First-principles data

r2SCAN meta-GGA run on monoclinic CoRuSi2 (space group P2_1, no. 4) finished: atomic volume = 12.0 Å³/atom
r2SCAN+U run on FeO (space group P42/mmc) finished: maximum on-site magnetic moment = 3.46 μB, saturation magnetic polarisation J_s = 0.00 T, energy of the lowest non-ferromagnetic order relative to the ferromagnetic state = -122 meV per magnetic atom; vs measured: FeO (Fm-3m): ordered moment = 4.03 μB (for Fe, for the composition Fe₀.₉₉O, at 8 K, by neutron diffraction, on a powder)
derived from the RPA on the spins' coupling (on r2SCAN+U's orbitals) run on tetragonal KCuNiF6 (space group P4/nmm, no. 129) finished: E_FM − E_AFM for the lowest antiparallel configuration (RPA) = 225 meV per magnetic atom
r2SCAN+rVV10 run on cubic Ag3PO4 (space group P-43n, no. 218) finished: formation energy = -1.24 eV per atom; vs measured: formation enthalpy = -988.31 kJ/mol, or -1.2804 eV/atom
r2SCAN meta-GGA run on tetragonal ordered Mg0.25Zn0.75Se (space group I-42m, no. 121) finished: ρ = 4.72 g/cc, signed distance to the hull of all other phases (positive above) = 11 meV/atom, atomisation energy per atom = 3.02 eV per atom
r2SCAN meta-GGA run on rhombohedral Cs2IF (space group R-3m, no. 166), (10-14)-oriented surface finished: ionization potential (IP) = 5.02 eV
r2SCAN+rVV10 run on trigonal Pt2CrO7 (space group P-3, no. 147) finished: ρ = 7.59 g/cc, signed distance to the hull of all other phases (positive above) = 72 meV/atom, atomisation energy per atom = 4.60 eV per atom
r2SCAN meta-GGA run on trigonal Al2C (space group P-3m1, no. 164) finished: formation energy = -0.11 eV per atom
DFT (PBEsol) run on rutile RuO2, (110)-oriented surface finished: surface energy σ = 1.33 J m⁻²
HSE06 hybrid DFT run on trigonal SrBiRuO6 (space group P312, no. 149) finished: formation energy = -1.39 eV per atom
r2SCAN+rVV10 run on Cu2SiO3(SeO3) (space group P-1) finished: computed direct band gap = 1.23 eV
AFQMC on the volume (against r2SCAN) run on orthorhombic ordered Ge0.75Si0.25O2 (space group Cmmm, no. 65) finished: volume correction ΔV/V from AFQMC = 0.1 %